Computed values

formula	symmetry	case	experiment	theory	remark	result
Cu2Cd3O5	Immm, orthorhombic	-	-	DFT-r2SCAN	-	atomic volume 11.9 Å3/atom
C6H18N8O6Te2	P-1, triclinic	-	-	rVV10	without LO-TO splitting	ω_max(Γ) 3421 cm⁻¹
La2Zr2O7	Fd-3m	+2.4% biaxial strain in the (111) plane	unstrained La2Zr2O7 (Fd-3m): volume = 14.35 Å³/atom (diffraction)	r2SCAN+SOC	-	atomic volume 14.8 Å3/atom
Zr3TiC2Sn2	P3m1	-	-	mTASK	-	near-Fermi-level density of states (DOS, window half-width ≈ 0.2 eV) 0.381 states/eV per atom
PbRb2Cl4	C2/m, monoclinic	-	-	DFT-PBEsol	-	Debye temperature ΘD from the average sound velocity 135.6 K
bismuth indate	Pnma, orthorhombic	-	volume = 13.99 Å³/atom (diffraction)	SevenNet-l3i5 (machine-learned potential)	-	atomic volume 14.2 Å3/atom
Sn2Zn4Rh8CdMg	I4/mmm, tetragonal	-	-	DFT-PBEsol	without LO-TO splitting	ω_max(Γ) 311 cm⁻¹
Th4N2Bi2SO	C222	+0.5% biaxial strain in the (100) plane	-	DFT-HSE06	-	computed smallest direct gap 0.640 eV; strain energy 0.557 meV/atom; half-trace of the in-plane stress tensor (compression negative) 0.846 GPa
FeIn2BiO6	R3, rhombohedral	-	-	r2SCAN+rVV10	not the ground state	magnetic moment 0.50 μ_B/atom
Ga5InP2As4	Pm, monoclinic	(001)-plane biaxial strain: +1.2%	-	PET-OMAD-S (machine-learned potential)	-	atomic volume 23.1 Å3/atom
orthorhombic-I zirconia	-	shear strain of +3% between the [010] and [001] directions	unstrained ZrO2 (phase not stated): refractive index = 2.2 (at 633 nm)	G0W0+BSE	-	n_BSE(589 nm) 2.328
Au3AgSb	C2/c, monoclinic	-	-	DFT-r2SCAN	without LO-TO splitting	ω_max(Γ) 130 cm⁻¹
Al3InNb12	Pmmm, orthorhombic	-1.5% [010] uniaxial strain	-	DFT-r2SCAN	-	d_max from Nb to its first coordination shell 3.273 angstrom; average lateral strain 0.526 %
Au4Pd3Hf2	C2/m, monoclinic	+2.4% [010] uniaxial strain	-	DFT-PBEsol	-	atomic volume 16.6 Å3/atom
SiGe	P-3m1, trigonal	-	-	r2SCAN-L	-	atomic volume 21.3 Å3/atom
Ni2CoCuIn2	P3m1	+3% biaxial strain in the (0001) plane	-	TM	-	near-Fermi-level density of states (DOS, window half-width ≈ 0.2 eV) 0.552 states/eV per atom; spin polarization near the Fermi level -16.87 %; largest local magnetic moment (spin contribution) 1.212 Bohr magnetons
anti-ThCr2Si2-type BiEr2O2	-	P = 2.5 GPa	-	r2SCAN+SOC	-	near-Fermi-level density of states (DOS, window half-width ≈ 0.2 eV) 0.857 states/eV per atom; largest local magnetic moment (spin contribution) 2.723 Bohr magnetons; maximum magnitude of the site-projected orbital moment 2.664 Bohr magnetons
Ga3Y	Pm-3m, cubic	-3% biaxial strain parallel to (001), zero out-of-plane strain	-	DFT (LDA)	-	near-Fermi-level density of states (DOS, window half-width ≈ 0.2 eV) 0.394 states/eV per atom; strain energy 23.56 meV/atom; half-trace of the in-plane stress tensor (compression negative) -7.289 GPa
SnZnAgNaS4	I-4, tetragonal	+3% biaxial strain parallel to (100), zero out-of-plane strain	-	DFT-PBEsol	-	strain energy 13.20 meV/atom; half-trace of the in-plane stress tensor (compression negative) 2.986 GPa
Sn2MgSrSe4	Cmmm, orthorhombic	-	-	DFT-r2SCAN	-	energy difference ΔE with respect to the P2/m ordered configuration -64.26 meV/atom
borazine (BNH2)	-	P = 1 GPa	-	r2SCAN+D4	-	hole eff. mass (directional harmonic avg.) 5.586 m_0
NaIBr2	R-3m	-	-	DFT-HSE06	-	calculated density 3.330 g/cm3; average nearest-neighbour interatomic distance 2.787 angstrom; cell parameter a 4.657 angstrom; c 24.66 angstrom; average of the 6 shortest interatomic distances from the Na site 3.034 angstrom
Sr2CuF6	Cmce	+1% uniaxial strain along [100], other dimensions held	-	DFT-HSE06	-	largest local magnetic moment (spin contribution) 0.804 Bohr magnetons
Co8Fe	I4/mmm, tetragonal	-	-	EAM (force field)	-	GH 55.78 GPa; modulus of elasticity (Hill average) 150.8 GPa; C11 281.9 GPa; C12 76.00 GPa; C13 153.0 GPa; C33 202.6 GPa
copper chromium disulfide	P6_3/mmc, hexagonal	-	-	vdW-DF	-	magnetic moment 0.75 μ_B/atom
LaFeSe3	Pnma	spins ferromagnetic	-	BEEF-vdW	doubtful: it includes the strain energy of another functional's geometry	E_f -1.06 eV/atom
Bi4Li3La3	I-43d, cubic	-	-	DFT-PBEsol	-	E_f -0.77 eV/atom
GaIn5P3Sb3	P3m1, trigonal	+1.2% [0001] uniaxial strain	-	SG4	-	strain energy 1.135 meV/atom; applied uniaxial stress (σ > 0 for tension) 1.056 GPa
GaIn4N5	I-4, tetragonal	(001)-plane biaxial strain: -1.2%	Ga0.2In0.8N (alloy, P63mc): band gap = 0.98 eV (film, 10 K, photoluminescence)	HSE12	-	computed smallest direct gap 1.262 eV; strain energy 2.338 meV/atom; half-trace of the in-plane stress tensor (compression negative) -2.189 GPa
Al2Rh3Mo	P4/mmm, tetragonal	-	-	MACE-MPA-0 (machine-learned potential)	-	C44 134.8 GPa; ν (Hill average) 0.277; polycrystalline P-wave velocity 6.525 km s⁻¹; speed of sound (shear waves, polycrystal) 3.625 km s⁻¹; Debye temperature ΘD from the average sound velocity 500.0 K
Bi2Sr2O2S3	C2/m, monoclinic	-	-	DFT-PBEsol	-	E_f -1.59 eV/atom
Pt2Al	Pnma	+1.2% biaxial strain in the (010) plane	-	DFT-PBEsol	-	atomic volume 14.6 Å3/atom